Simulation summary

Task: estimate the r²SCAN result for a (1 1 -1)-oriented surface of monoclinic Sc$_{5}$ZrC$_{4}$ [C2/m, #12].
Answer: specific surface energy 1.34 J/m2

Task: estimate the r²SCAN result for monoclinic UPtSi [C2/m, #12].
Answer: D$_{calc}$ 13.30 g/cm^3, formation energy with respect to competing phases 78 meV per atom, atomization energy per atom 6.13 eV per atom and N(E$_{F}$) 0.83 per eV per atom

Task: estimate the the study of a defect (r²SCAN+rVV10, along one configuration coordinate) result for Co on Ga's site in Ga7Te10 [R32].
Answer: full width at half maximum of the defect emission at room temperature 0.40 eV and Huang-Rhys factor of the defect 62.2

Q: What does an estimate of Ce³⁺'s light (r²SCAN+U ΔSCF and a learned potential's force constants) give for orthorhombic Gd$_{2}$Si$_{2}$O$_{7}$ [Pnma, #62]?
A: The estimated Stokes shift of the Ce³⁺ emission is 0.34 eV and the est. emission FWHM per band (Ce³⁺ doublet, 300 K) is 239 meV.

Task: estimate the r²SCAN result for monoclinic W$_{17}$O$_{47}$ [P2/m, #10].
Answer: shear elastic modulus 92 GPa and tensile modulus 236 GPa

Task: estimate the r²SCAN result for cubic Al$_{4}$GeS$_{4}$ [Pa-3, #205].
Answer: shear elastic modulus 33 GPa and tensile modulus 79 GPa

Q: What does r²SCAN+rVV10 give for orthorhombic Sn$_{2}$SiSe$_{6}$ [Ibam, #72]?
A: The E$_{f}$ is -0.38 eV per atom.

Q: What does r²SCAN give for phi-AgIn$_{2}$ [I4/mcm, #140]?
A: The D$_{calc}$ is 8.35 g/cm^3, the formation energy with respect to competing phases is 23 meV per atom, the atomization energy per atom is 2.59 eV per atom and the N(E$_{F}$) is 0.39 per eV per atom.

Q: What does HSE give for monoclinic C$_{4}$H$_{4}$N$_{8}$ [P2$_{1}$/c, #14]?
A: The calculated energy gap is 4.10 eV.

Q: What does HSEsol give for orthorhombic La$_{2}$ZnO$_{4}$ [Cmce, #64]?
A: The calculated smallest valence-to-conduction band separation at the same k-point is 3.16 eV, the D$_{calc}$ is 7.10 g/cm^3 and the formation energy with respect to competing phases is 62 meV per atom.

Q: What does r²SCAN give for rhombohedral Li$_{3}$Ga$_{7}$ [R-3m, #166]?
A: The D$_{calc}$ is 4.82 g/cm^3, the formation energy with respect to competing phases is 35 meV per atom, the atomization energy per atom is 2.70 eV per atom and the N(E$_{F}$) is 0.36 per eV per atom.

Q: What does HSE give for Cd4ZnS5 [I-4]?
A: The calculated energy gap is 2.32 eV.

Task: estimate the r²SCAN result for a dilute Mg solute in Mo4N3 [Imm2].
Answer: solution enthalpy ΔH$_{sol}$ of magnesium -0.33 eV, Mg solution enthalpy at saturation 1.75 eV and relaxation volume of the Mg solute 0.3 Å³

Task: estimate the r²SCAN result for Tc4Al3 [I4/mmm].
Answer: E$_{f}$ -0.45 eV per atom

Q: What does r²SCANh give for Ba7SrSn12O32 [Cm]?
A: The average volume per atom is 15.9 Å^3/atom.

Q: What does r²SCAN give for hexagonal Co$_{3}$Ni [P6$_{3}$/mmc, #194]?
A: The elongation of the equilibrium morphology is 1, the flatness of the equilibrium crystal habit is 1, the largest {hkl} Wulff area fraction is 41 %, the mean surface energy of the equilibrium morphology is 2.516 J/m2, the energy of formation of a 5 nm nanocrystal is 0.190 eV per atom and the Wulff crystal sphericity is 0.95.

Task: estimate the r²SCAN result for monoclinic HfTi$_{5}$N$_{5}$ [C2/m, #12].
Answer: bulk modulus 248 GPa

Task: estimate the G₀W₀@r²SCAN result for Li3LaP2 [P-3m1] (gap: G0W0, wavelength: 589, thickness: 500).
Answer: calculated G0W0 band gap used for the scissor correction of the spectrum 1.04 eV

Task: estimate the HSE06 with spin-orbit coupling where it matters, at 300 K result for rock-salt BaTe [Fm-3m, #225].
Answer: m*$_{DOS}$,h (HSE06) 0.86 m0

Task: estimate the r²SCAN result for cubic Mn$_{3}$Co$_{20}$B$_{6}$ [Fm-3m, #225].
Answer: surface energy of the most stable facet and termination 2.30 J/m2

Task: estimate the a calculation of effective masses (r²SCAN on HSE06's structure, without spin-orbit coupling) result for tetragonal ordered ZnSe$_{0.2}$S$_{0.8}$ [I-4, #82].
Answer: absolute CBM offset between spin channels 0.00 eV, vertical energy gap from the conduction band edge to the next band up 3.22 eV, minimum splitting between the top two valence bands near the VBM 0.00 eV, minimum eigenvalue of the hole effective-mass tensor 0.78 m0, highest hole effective mass in any crystal direction 0.79 m0 and splitting between the spin-up and spin-down valence band maxima 0.00 eV

In experiments on FeGe (P213), the volume is 12.89 Å³/atom (diffraction).
Q: What does r²SCAN give for monoclinic FeGe [C2/m, #12]?
A: The average volume per atom is 14.2 Å^3/atom.

Q: What does HSE give for tetragonal ordered LiSn$_{0.5}$Si$_{0.5}$S$_{2}$ [I-42m, #121]?
A: The calculated energy gap is 2.57 eV.

Task: estimate the r²SCAN result for tetragonal HfNiRh$_{2}$ [P4/mmm, #123].
Answer: average volume per atom 14.3 Å^3/atom